First-principles data

MgSnAs2 (space group R3m) was studied in PBE (remark: doubtful), where its density of states within about 0.2 eV of the Fermi level equals 0.076 states/eV per atom. LuHfNO$_{2}$ (space group Pmma, #51) was studied in PBEsol, where its volume equals 13.2 Å³/atom. Within r²SCAN, HfNbTi2O8 (space group Pmmm) (+2% biaxial strain in the (100) plane) is found to have a net magnetic moment of 0.08 μB/atom. Within optB88-vdW, a sheet of WMoSe$_{4}$ (cell parameters taken from WMoS$_{4}$) is found to have an electron affinity of 3.90 eV. Within r²SCAN, Ge$_{11}$Si (space group P3m1, #156) is found to have a theoretical band gap of 0.45 eV. Within PBEsol, a sheet of Mo$_{2}$SeTe$_{3}$ (ΔL/L$_{0}$ = +1% along the in-plane direction orthogonal to a shortest lattice vector, other dimensions clamped) (remark: doubtful) is found to have an electron affinity of 3.70 eV. wurtzite CdSe (-0.8% equibiaxial strain in (0001)) was studied in bond-order (force field), where its lowest optical phonon at the zone centre (negative if imaginary) equals 55.71 cm⁻¹. Within PBEsol, FePb3S4 (space group Cmmm) is found to have a volume of 22.6 Å³/atom. Within PBEsol, SrHf5 (space group P2/m) (+1.5% uniaxial strain along [010]) is found to have a density of states within about 0.2 eV of the Fermi level of 1.231 states/eV per atom, an energy relative to the unstrained cell of 1.886 meV/atom and a uniaxial stress, positive in tension of 1.692 GPa. Hf$_{3}$NbO$_{8}$ (space group P$\bar{4}$m2, #115) was studied in PBE (remark: doubtful: the average over energy may be far from the value at the Fermi level itself, and can even change the other way), where its density of states within about 0.4 eV of the Fermi level equals 0.262 states/eV per atom. MnNbSi$_{2}$ (space group P2$_{1}$, #4) was studied in MACE-MPA-0 (machine-learned potential), where its bulk modulus equals 148 GPa. Within PBEsol, HgZn3S3Te (space group Cm) is found to have a lattice constant a of 14.92 Å, a lattice constant b of 3.956 Å, a lattice constant c of 6.890 Å, a density of 5.697 g/cm³, a mean distance to the nearest neighbour of 2.405 Å and a β of the conventional cell of 117.2 °. Zn$_{3}$S$_{2}$Te (space group P3m1, #156) was studied in LDA, where its shear modulus (Hill average) equals 31.83 GPa, its Young's modulus (Hill average) equals 83.05 GPa, its elastic constant C11 equals 120.1 GPa, its elastic constant C12 equals 47.01 GPa and its elastic constant C13 equals 42.15 GPa. As measured, LiCoO2 (R-3m) has a volume of 8.06 Å³/atom (diffraction). Within r²SCAN, layered LCO is found to have a volume of 7.9 Å³/atom. IrInP (space group F$\bar{4}$3m, #216) was studied in LDA, where its volume equals 17.9 Å³/atom. Within rSCAN, full-Heusler MnCo$_{2}$Sb is found to have a mean Fermi velocity of 8.143 10⁵ m/s and a largest spin moment on one atom of 3.636 μB. GeSiC$_{2}$ (space group P$\bar{4}$m2, #115) was studied in HSE06, where its theoretical smallest direct gap equals 2.653 eV. Within r²SCAN, Pb$_{2}$SbNbO$_{6}$ (space group Pmm2, #25) (remark: doubtful) is found to have a hole mass (harmonic mean over directions) of 2.671 m_e. Within r²SCAN, Pb$_{2}$TiNbO$_{6}$ (space group P4/mmm, #123) is found to have a volume of 12.8 Å³/atom. Mg$_{2}$CdZnS$_{4}$ (space group Pm, #6) was studied in MACE-MPA-0 (machine-learned potential), where its volume equals 23.1 Å³/atom. Within WC, La$_{2}$FeAlO$_{6}$ (space group Fm$\bar{3}$m, #225) is found to have a net magnetic moment of 0.38 μB/atom. Within PBE, orthorhombic Ni$_{2}$Ge (biaxially strained by -2.25% in the (001) plane, cell otherwise fixed) is found to have a density of states within about 0.4 eV of the Fermi level of 0.474 states/eV per atom, an energy relative to the unstrained cell of 15.39 meV/atom and a mean in-plane stress, positive in tension of -9.142 GPa. Within SevenNet-0 (machine-learned potential), TiIn (space group P4/mmm, #123) is found to have a volume of 19.2 Å³/atom. TaOsHgZn (space group P4mm, #99) (8 GPa) was studied in WC, where its theoretical band gap equals 0.00 eV.